Calculated properties

Compound  Space group  lab value  Theory  Result
Sc2HfRh9  P4/mmm  -  DFT-r2SCAN  formation energy from the elements -0.69 eV per atom
Ca<sub>3</sub>PuTi<sub>4</sub>O<sub>12</sub>  Pm  -  r²SCAN+U  average volume per atom 11.4 Å³ per atom
CaIrCl<sub>6</sub>  C2/m  -  r²SCAN+rVV10  formation energy from the elements -1.40 eV per atom
Pt<sub>3</sub>In  P6<sub>3</sub>/mmc  Pt3In (Pm-3m): volume = 15.86 Å³/atom (diffraction)  DFT-r2SCAN  average volume per atom 16.3 Å³ per atom
CoRhAs  Pnma  -  DFT-r2SCAN  shear modulus μ 63.0 GPa; Young's modulus (Y) 171 GPa; Poisson's coefficient ν 0.36; theoretical density 10.1 g/cm3; bulk modulus B 201 GPa; A<sub>U</sub> 0.41
Rb2CeCl4F2  C2/m  -  DFT-HSE06  theoretical direct band gap 3.26 eV; theoretical SOC-corrected band gap 3.19 eV
Ba<sub>2</sub>Sr<sub>2</sub>La<sub>2</sub>Cu<sub>6</sub>O<sub>13</sub>  Fmm2  -  r²SCAN+U  formation energy from the elements -2.11 eV per atom
Zn<sub>3</sub>In<sub>2</sub>Se<sub>6</sub>  P3m1  -  DFT-HSE06  theoretical direct band gap 0.40 eV; theoretical SOC-corrected band gap 0.28 eV; theoretical E<sub>g</sub>^dir (with SOC) 0.28 eV
YScAl  P-62m  -  DFT-r2SCAN  magnetic moment per atom 0.49 Bohr magnetons per atom
Ca<sub>2</sub>Pd<sub>3</sub>Ge<sub>2</sub>  C2/m  -  DFT-r2SCAN  formation energy from the elements -0.75 eV per atom
Sc<sub>4</sub>MgRu<sub>5</sub>  P4/mmm  -  DFT-r2SCAN  average Bader charge of Sc 1.48 e; average Bader charge of Mg 1.57 e; average Bader charge of Ru -1.49 e
La<sub>3</sub>Ga  Pm-3m  -  DFT-r2SCAN  closest La–Ga contact distance 3.49 Å; La–La nearest-neighbor distance 3.49 Å
bismuth telluroiodide  P6<sub>3</sub>mc  -  r²SCAN+rVV10  Bi 6s orbital occupancy per atom 2.0; Bi 6s-band center vs. VBM (occupied states) -10.49 eV; Bi 6p orbital occupancy per atom 2.5; Te 5s orbital occupancy per atom 1.9; Te 5s-band center vs. VBM (occupied states) -10.38 eV; Te 5p orbital occupancy per atom 4.3
CsCuMgS2  Cmme  -  r²SCAN with spin–orbit coupling  spin splitting ΔE<sub>VB</sub> 0.00 meV; valence-band spin-splitting coefficient α 0.00 eV Å; spin splitting Δ<sub>CB</sub> 0.00 meV; CB spin-splitting coefficient α 0.00 eV Å
Au<sub>4</sub>InBiSb<sub>2</sub>  I4/mmm  -  DFT-r2SCAN  Bi 6s orbital occupancy per atom 1.9; bismuth 6s band centre (filled states only, Fermi level at zero) -11.01 eV; Bi 6p orbital occupancy per atom 3.2; bismuth 6p band centre (filled states only, Fermi level at zero) -3.26 eV; Sb 5s orbital occupancy per atom 1.8; antimony 5s band centre (filled states only, Fermi level at zero) -9.21 eV
Mn<sub>2</sub>CoB<sub>2</sub>  Cmmm  -  DFT-r2SCAN  compression modulus 220 GPa
V7Mo3Cr2  I4/mmm  -  DFT-r2SCAN  reflection dip wavelength λ<sub>dip</sub> 420 nm; reflectivity at the bottom of the spectral dip 56 %
Cs2K2CdSb2  R-3m  -  r²SCAN+rVV10  E(VB) − E(VB−1) 0.18 eV
ordered Sr<sub>0.5</sub>Ca<sub>0.5</sub>Pd<sub>2</sub>  F-43m  -  DFT-r2SCAN  formation energy from the elements -0.68 eV per atom
Na<sub>2</sub>SnIr<sub>2</sub>S<sub>6</sub>  C2/m  -  DFT-r2SCAN  Sn 5s orbital occupancy per atom 1.3; Sn 5s-band center vs. VBM (occupied states) -7.33 eV; Sn 5p orbital occupancy per atom 1.9; Ir 5d orbital occupancy per atom 7.6; Ir 5d-band center vs. VBM (occupied states) -2.39 eV; S 3p orbital occupancy per atom 4.6
K<sub>4</sub>Mg<sub>2</sub>PbSn  Amm2  -  r²SCAN shifted to the HSE06 gap with spin–orbit coupling  theoretical onset–gap separation (E<sub>onset</sub> − E<sub>gap</sub>) 0.34 eV; lowest photon energy with direct absorption coefficient α<sub>dir</sub> ≥ 10 μm⁻¹ 1.17 eV; α<sub>dir</sub>(589 nm) 70 per μm; photovoltaic efficiency limit of a 0.5 μm film from direct optical transitions 1.6 %
CaZnO<sub>2</sub>  Pnma  -  DFT-r2SCAN  ratio of bulk modulus to shear modulus 1.71; longitudinal acoustic velocity 6.35 km/s; shear-wave speed c<sub>s</sub> 3.64 km/s; average elastic wave velocity v<sub>m</sub> 4.04 km/s; Debye temp. 527 K; minimum lattice thermal conductivity κ<sub>min</sub> 1.5 W/m·K
CsTl<sub>2</sub>Bi  Pmmn  -  r²SCAN+rVV10  interband ε<sub>2</sub> at 3 eV 18; interband ε<sub>2</sub> at 5 eV 2.9
K<sub>2</sub>Ta<sub>2</sub>O<sub>3</sub>F<sub>6</sub>  Pnma  -  r²SCAN shifted to the HSE06 gap  lowest photon energy with direct absorption coefficient α<sub>dir</sub> ≥ 1 μm⁻¹ 5.62 eV; theoretical onset–gap separation (E<sub>onset</sub> − E<sub>gap</sub>) 0.00 eV; lowest photon energy with direct absorption coefficient α<sub>dir</sub> ≥ 10 μm⁻¹ 5.62 eV; α<sub>dir</sub>(589 nm) 0.00 per μm; photovoltaic efficiency limit of a 0.5 μm film from direct optical transitions 0.0 %
Sr<sub>2</sub>Ti<sub>2</sub>O<sub>5</sub>  Cmmm  -  r²SCAN+U  N(E<sub>F</sub>) 0.013 per eV per atom
LiAc<sub>4</sub>PtO<sub>8</sub>  Cmmm  -  DFT-r2SCAN  theoretical direct band gap 0.49 eV; theoretical SOC-corrected band gap 0.34 eV
Ba<sub>3</sub>Mg<sub>2</sub>P<sub>4</sub>  C2/m  -  r²SCAN+rVV10  Ba 5p orbital occupancy per atom 6.0; barium 5p band centre (filled states only, Fermi level at zero) -13.58 eV; P 3p orbital occupancy per atom 4.7; phosphorus 3p band centre (filled states only, Fermi level at zero) -2.32 eV
BaGe6N8  Imm2  -  DFT-r2SCAN  single-crystal elastic constant C11 223 GPa; single-crystal elastic constant C12 81.4 GPa; single-crystal elastic constant C13 60.7 GPa; single-crystal elastic constant C22 250 GPa; single-crystal elastic constant C23 65.5 GPa; single-crystal elastic constant C33 293 GPa
Ca6Mg3Zn  P21/m  -  DFT-r2SCAN  Zn 3d orbital occupancy per atom 10; zinc 3d band centre (filled states only, Fermi level at zero) -7.11 eV
Ti<sub>2</sub>NiRuSb<sub>2</sub>  I-42d  -  DFT-r2SCAN  effective hole mass parallel to the ab plane 1.0 m0; c-axis hole mass m<sub>h</sub>,c 0.97 m0
NaBiZnTe<sub>3</sub>  P2<sub>1</sub>/m  -  r²SCAN+rVV10  formation energy from the elements -0.54 eV per atom
Ce<sub>2</sub>H<sub>2</sub>ICl<sub>3</sub>  P3m1  -  r²SCAN+rVV10  opposite-spin valence band edge below the VBM 1.72 eV; fully spin-polarised energy range at the bottom of the conduction band 0.83 eV